Computed values

Within PBEsol, neutral scandium on the hafnium site in Sc4HfNi5 (P4/mmm) (40-atom cell, from the pure elements) is found to have a formation energy of -0.1 eV.
Cr5Al (P4/mmm) was studied in MACE-MPA-0 (machine-learned potential), where its bulk modulus equals 172 GPa.
Mo substituting for V (8-fold site) in V3Ru5 (Pbam) (1 in 12) was studied in r2SCAN+rVV10 (remark: doubtful: it includes the strain energy of another functional's geometry), where its substitution energy E_sub equals 1.3 eV.
The (110) surface of Y3Cu4Zn2 (C2/m) (7.8 Å film) was studied in r2SCAN, where its nearest-neighbor distance averaged over all atoms equals 2.590 angstrom, its slab thickness between the outermost nuclei equals 6.401 angstrom and its shortest interatomic distance equals 2.369 angstrom.
Within PBEsol, a CoTeO3(001) slab (Pnma) (5.3 Å film) (remark: not the ground state) is found to have a largest atomic spin magnetic moment of 1.129 Bohr magnetons.
Neutral interstitial hydrogen in TiTe2 (P63mc) (24-atom cell) was studied in revTPSS, where its average DOS within approximately ±0.4 eV of the Fermi level equals 0.507 states/eV per atom.
Within PBEsol, neutral interstitial cobalt in Co2Ga3 (P-3m1) (30-atom cell) is found to have an average DOS within approximately ±0.4 eV of the Fermi level of 0.699 states/eV per atom.
an ordered ScTe0.5Se0.5(11-20) slab (P-6m2) (9.7 Å film) was studied in rev-vdW-DF2, where its work function equals 3.6 eV.
A two-dimensional structure of NiNb2S4Se2 (C2/m) (1 layer) was studied in HSE06+D3(BJ), where its calculated band-gap energy equals 0.0 eV.
kagome-staircase Ni3V2O8 was studied in HSE12, where its calculated maximum bandgap in the neighbourhood of the Fermi energy equals 4.148 eV, its calculated energy separation between the highest filled and lowest empty states equals 4.148 eV and its largest atomic spin magnetic moment equals 1.752 Bohr magnetons. Experiment gives Ni3V2O8 (Cmce) a band gap of 2.35 eV (Kagome staircase, commensurate antiferromagnetic state, single crystal, 1.6 K, optical absorption) and an ordered moment of 2.4 μB (single crystal, for Ni, 0.1 K, single-crystal neutron diffraction).
Within HSE06, ordered Cd0.25Hg0.75Se (I-42m) is found to have a calculated energy separation between the highest filled and lowest empty states of 0.174 eV.
A (101) thin film of Ti3MoCo2 (about 9 Å thick ({310} on the underlying cubic axes), with Ru for the outermost Co) was studied in r2SCAN (remark: doubtful), where its work function equals 3.9 eV.